First-principles data

| compound | space group | system | theory | calculated bandgap energy [eV] | experiment |
|---|---|---|---|---|---|
| Al4P3As | P-4m2 | -1.6% uniaxial strain along [100] | PBEsol | 1.11 | - |
| NaK2AlF6 | Fm-3m, no. 225 | - | MS-B86bl | 7.58 | - |
| ZnCdGa4O8 | C2/m, no. 12 | - | PBEsol+D3(BJ) | 0.91 | - |
| TaNb2Hg6In3 | Cmmm, no. 65 | on the lattice of TaNb2Au6In3 | HISS | 0.00 | - |
| In3BN2P2 | Pm | on the lattice of Ga3BN2P2 | rSCAN | 0.00 | - |
| Sc2RuNi | P4/mmm, no. 123 | at 20 GPa | r2SCAN+rVV10 | 0.00 | - |
| perovskite lanthanum scandate | - | +2.4% uniaxial strain along [010], other dimensions held | evGW0@r2SCAN | 7.08 | unstrained LaScO3 (Pnma): band gap 6.0 eV (onset of optical conductivity) |
| Mg2Hg2SSe3 | P3m1, no. 156 | - | HSE06 | 0.96 | - |